formula & symmetry & system & method & remark & calculated band gap [eV] & lab value \\
\hline
Cs3Cl2Br & P-6m2 & - & GW (G0W0@LDA) & - & 6.8 & - \\
Ca$_{2}$Bi$_{2}$Te$_{5}$ & P-3m1, #164 & - & HSE06 hybrid DFT & - & 0.0 & - \\
SnSiO$_{4}$ & Pmn2$_{1}$, #31 & - & HSE06@PBE & - & 3.5 & - \\
PbZnSSe & P3m1, #156 & - & r2SCAN+rVV10 & - & 0.8 & - \\
greenockite (CdS) & - & -0.8% uniaxial strain along [11-20] & WC & - & 1.2 & unstrained CdS (hexagonal, P63mc): band gap 2.42 eV \\
Sc5AlN6 & C2/m & -1% biaxial strain in the (001) plane & DFT (PBEsol) & doubtful: the gap is so narrow that the bands may be crossed or inverted & 0.1 & - \\
NbVO5 & Cm & -3.6% biaxial strain in the (001) plane & HSE06+D3(BJ)-ATM & - & 3.5 & - \\
Ge$_{3}$SiO$_{8}$ & P2/m, #10 & - & DFT (PBEsol) & - & 2.2 & - \\
ZnGeO$_{3}$ & Pnma, #62 & - & TASK & - & 3.4 & - \\
Ga3AlO6 & Cm & at 9 GPa & DFT (PBEsol) & - & 3.0 & Al0.5Ga1.5O3 (alloy, monoclinic beta, C2/m): band gap 5.15 eV (film, XPS energy loss onset) \\
ThO2 & Fm-3m & +3.6% shear strain between [001] and [110] & LAK & - & 4.9 & unstrained ThO2 (fluorite (cubic), Fm-3m): band gap 5.4 eV (single crystal, spectroscopic ellipsometry) \\
HfTiSn$_{2}$S$_{8}$ & C2/m, #12 & +4.5% shear strain between [100] and [010] & HSEsol & - & 0.8 & - \\
SnGeS$_{2}$ & Pmn2$_{1}$, #31 & - & GW (G0W0@PBE) & - & 1.0 & - \\
FeTe & Cmme, #67 & +1.2% biaxial strain in the (001) plane & rev-vdW-DF2 & - & 0.0 & - \\
SnGeSSe & R3m, #160 & - & WC & - & 0.3 & - \\
AlInN$_{2}$ & R-3m, #166 & +1.5% uniaxial strain along [0001] & DFT (PBE) & - & 1.4 & Al0.5In0.5N (alloy, wurtzite, P63mc): optical gap 2.56 eV (film, sputtered on sapphire, degenerate n-type 10^20-10^21 cm-3, Burstein-Moss shifted) \\
AgAlSSe & R3m, #160 & +3% biaxial strain in the (0001) plane, other dimensions held & r2SCAN+D3(BJ) & - & 0.0 & - \\
3C-BaRuO$_{3}$ & - & at 4 GPa & HSE06 hybrid DFT & - & 0.0 & - \\
ZrSnS2Se2 & - & sheet & HSE06 hybrid DFT & - & 0.6 & - \\
CsTlBr$_{3}$ & Fm-3m, #225 & - & HSE06 hybrid DFT & - & 1.0 & - \\
MgSiN$_{2}$ & P3m1, #156 & - & DFT (PBE) & - & 1.5 & MgSiN2 (wurtzite-type superstructure, orthorhombic, Pna21): band gap 5.6 eV (powder, X-ray absorption and emission spectroscopy) \\
W$_{3}$Mo$_{2}$Si$_{10}$ & Fmmm, #69 & +3.6% shear strain between [100] and [001] & r2SCAN meta-GGA & - & 0.0 & - \\
Al7As6Sb & I-4m2 & - & DFT (PBEsol) & - & 1.0 & - \\
TiHfO4 & Pmma & - & DFT (PBE) & - & 3.7 & TiHfO4 (orthorhombic, Pbcn): optical gap 3.42 eV (nanostructure, nanocrystalline sputtered film, allowed indirect transition, optical transmission) \\
InAlGa2O6 & Cm & - & mBJ & - & 4.0 & - \\
HgBr & I4/mmm, #139 & +1.12% shear strain between [110] and [001] & HSE06@PBE & doubtful: the k-points may have missed a band edge, or a crossing of bands & 2.7 & - \\
InGa$_{3}$PAs$_{3}$ & Pmm2, #25 & - & DFT (PBE) & - & 0.2 & - \\
B2 RbCl & - & - & GW (G0W0@PBEsol) & - & 7.7 & RbCl (rocksalt, Fm-3m): band gap 8.2 eV (80 K, direct, Γ15(3/2)-Γ1 interband threshold, optical absorption) \\
ZrReS$_{4}$ & P-6m2, #187 & at 2 GPa & DFT-LDA & - & 0.0 & - \\
NbWReS$_{6}$ & - & isolated sheet, +2.4% biaxial strain in its plane & GLLB-SC & - & 1.2 & - \\
CdHg2ZnTe4 & Pmm2 & -1.2% uniaxial strain along [001] & PBEsol+D3(BJ) & - & 0.0 & - \\
Zr$_{3}$TiS$_{5}$Se$_{3}$ & P3m1, #156 & - & HSEsol & - & 0.9 & - \\